crystal & space group & system & method & remark & calculated band gap [eV] & observed \\
\hline
thortveitite-type In2Ge2O7 & C2/m & +1.5% shear strain between [001] and [010] & Hartree-Fock & doubtful: the k-points may have missed a band edge, or a crossing of bands & 12.68 & unstrained In2Ge2O7 (C2/m): band gap 4.43 eV \\
tetragonal V4Co5Bi5 & I-4 & - & OFR2 & - & 0.72 & - \\
orthorhombic Cr5Co3 & Cmmm & - & PBEsol & - & 0.00 & - \\
trigonal Mn2Pt5Co & P3m1 & under biaxial strain of +3% in the (0001) plane & PBEsol & - & 0.00 & - \\
rhombohedral CuInSe2 & R-3m & (0001) in-plane biaxial strain of +3%, no out-of-plane cell relaxation & HSE06 & - & 0.00 & CuInSe2 (phase not stated): band gap 1.06 eV (single crystal, 1.5 K, A exciton energy plus 17 meV binding energy, p-type, photoluminescence) \\
monoclinic In2Si2O7 & P21/c & - & DD-r2SCANH & - & 6.16 & - \\
monoclinic BiI2 & C2/m & - & HSE06+D3(BJ) & - & 1.26 & - \\
monoclinic C8H6Te2 & P21/c & - & GW (G0W0 from PBEsol) & - & 3.34 & - \\
rhombohedral MnIn2AlO6 & R3 & - & r2SCAN & - & 0.00 & - \\
tetragonal Ni2AuIn & P4/mmm & under biaxial strain of +1.5% in the (100) plane & HSE06 & - & 0.00 & - \\
Hg2TlAlCl4 & Cm & - & r2SCAN & - & 1.91 & - \\
Cd4STe3 & R3m & - & B3LYP & - & 1.41 & - \\
monoclinic ZrTiSSe3 & Pm & +1.5% axial strain along [001] at fixed cross-section & HSE12s & - & 0.61 & - \\
MgAlInHfO6 & R3 & - & DD-r2SCANH & - & 6.54 & - \\
CrPt6Cu & Fm-3m & at 2 GPa & r2SCAN & - & 0.00 & - \\
monoclinic ordered RuGe0.4Si0.6 & P2/m & - & r2SCAN+rVV10 & - & 0.00 & - \\
tetragonal SrPtCuGa2 & P4/nmm & - & OFR2 & - & 0.00 & - \\
B20 PdAl & - & - & HISS+SOC & - & 0.00 & - \\
rhombohedral InAl4N2As3 & R3m & keeping the InGa4N2As3 lattice & r2SCAN & - & 0.00 & - \\
C10F8 & P21/c & +1.6% uniaxial strain along [010] & HSE06+D3(BJ) & - & 4.09 & - \\
cubic TiIn7 & Fm-3m & - & HSE06 & - & 0.00 & - \\
hexagonal CaCuBi & P63/mmc & - & HSE06 & doubtful: so small a gap may close between the k-points & 0.08 & - \\
rhombohedral CuNbO3 & R-3 & - & HSE06 & - & 2.29 & CuNbO3 (C2/m): band gap 1.89 eV (powder, diffuse reflectance) \\
VOCl & - & sheet & HSE06 & - & 2.46 & - \\
rhombohedral Cd4ZnS4Se & R3m & - & TASK & - & 2.60 & - \\
tetragonal InAl4PSb4 & I-4 & pressure: 0.5 GPa & HSE06 & - & 1.77 & - \\
URh2Ge2 & I4/mmm & +2.4% uniaxial strain along [100], other dimensions held & HSE12s & - & 0.00 & unstrained URh2Ge2 (phase not stated): band gap 0 eV (a metal, no gap) \\
cubic MnZnGa4O8 & F-43m & under biaxial strain of +2% in the (111) plane & HSE03 & - & 2.35 & - \\
trigonal Mo3VS2Se6 & P3m1 & - & HSE06 & - & 0.00 & - \\
trigonal La6Co2Ni & P-31m & - & HISS & - & 0.00 & - \\
monoclinic ordered Hf0.5Ti0.5Se2 & C2 & - & HSE06+D3(BJ) & doubtful: the cells may differ in a second way, such as a distortion that only some of them made, so their differences needn't come from the stated change & 0.58 & - \\
tetragonal Ge3ZrO8 & P-42m & keeping the Hf3ZrO8 lattice & HSE06 & - & 1.42 & - \\